DFT results

tetragonal Ba₅Si₃ [P4/ncc] by r2SCAN+SOC (remark: doubtful: it includes the strain energy of another functional's geometry) → formation energy -0.5 eV per atom [expt.: formation enthalpy = -0.439 eV per atom (give or take 0.054, by Knudsen effusion)]
trigonal AlGaP₂ [P3m1], (112̄0)-oriented surface, thickness t = 7.6 Å by r2SCAN meta-GGA → surface energy 0.9 J/m²
chalcopyrite InAgS₂ [I4̄2d], (110)-oriented surface, thickness t = 8.2 Å by DFT (PBEsol) → ionization potential 5.8 eV
tetragonal Au₃Pd [I4/mmm], (100)-oriented surface, thickness t = 8.1 Å by WC → density of states within about 0.2 eV of the Fermi level 0.337 states/eV per atom
cubic PdSe₂ [Pa3̄] by DFT-LDA (remark: doubtful: it includes the strain energy of another functional's geometry) → formation energy -0.3 eV per atom
monoclinic InAg [C2/m] by WC → density of states within about 0.2 eV of the Fermi level 0.323 states/eV per atom, mean Fermi velocity 12.13 10⁵ m/s
orthorhombic Pt₂GeSi [Pmn2₁], (100)-oriented surface, thickness t = 9.1 Å by DFT (PBEsol) → calculated band gap 0.0 eV
orthorhombic CoCd₃Se₄ [Amm2] by PET-OMat-S (machine-learned potential) → shear modulus (Hill average) 17.54 GPa, Young's modulus (Hill average) 46.63 GPa, highest zone-centre vibration of the computed cell 212.8 cm⁻¹, Poisson's ratio (Hill average) 0.330, longitudinal speed of sound in a polycrystal 3.588 km/s, transverse speed of sound in a polycrystal 1.810 km/s
BiNa, slab cut parallel to the (110) plane, approximately 7 Å thick, {100} in cubic notation, with lead replacing the outermost sodium by WC → calculated band gap 0.0 eV
triclinic Mo₆Ti [P1̄], neutral C interstitial, Ti-rich limit, 28-atom supercell by r2SCAN meta-GGA → formation energy 0.7 eV
trigonal GaInSbAs [P3m1], (112̄0)-oriented surface, thickness t = 6.6 Å by DFT (PBEsol) → ionization potential 5.1 eV
GaAs, (110)-oriented surface, thickness t = 16.3 Å by MS2 → electron affinity 4.1 eV [expt.: electron affinity = 4.07 eV (single crystal, (110) face, photoelectric threshold minus gap)]
tetragonal HgPt₂Fe [P4/mmm], neutral Hg-site vacancy, 32-site supercell by DFT (PBE) (remark: doubtful) → net spin moment of the cell 29.45 μB
Ga3AlP3As [R3m], (11-20) surface, 5.8 Å film by DFT (PBEsol) → ionization potential 5.4 eV
tetragonal CaLi₂SiO₄ [I4̄2m], (100)-oriented surface, thickness t = 10.0 Å by rigid-ion Morse (force field) → surface energy 1.2 J/m²
monoclinic Ag₄SeTe [Pc] by HSE06@PBE → calculated smallest direct gap 0.512 eV
gamma-CuI [F-43m] by HSE03 → calculated smallest direct gap 2.476 eV [expt.: band gap = 2.95 eV]
tetragonal TaSiAs [P4/nmm], (100)-oriented surface, thickness t = 10.4 Å by r2SCAN+rVV10 → calculated band gap 0.0 eV
cubic ScN, neutral Sc-site vacancy, 54-site supercell by DFT (PBE) → mean outward shift of the defect site's first shell of neighbours 0.139 Å, largest shift of a host atom 0.139 Å
orthorhombic AlGa₂N₃ [Imm2], (010)-oriented surface, thickness t = 18.9 Å by DFT (PBEsol) → electron affinity 3.8 eV
monoclinic Ta₂LuYO₈ [C2], neutral O self-interstitial, relative to the pure elements, supercell of 24 atoms by DFT (PBE) → formation energy 1.5 eV
β-AgMgSb [P4/nmm], Bi substituting for Sb, 1 in 8 by PET-OMat-S (machine-learned potential) → substitution energy 0.2 eV
orthorhombic Cu₂SrO₃ [Pmmn] by DFT (PBEsol) → formation energy -1.3 eV per atom
monoclinic NiCoFe [P2/m], (001)-oriented surface, thickness t = 6.1 Å by DFT (PBE) → net magnetic moment 1.7 μB per atom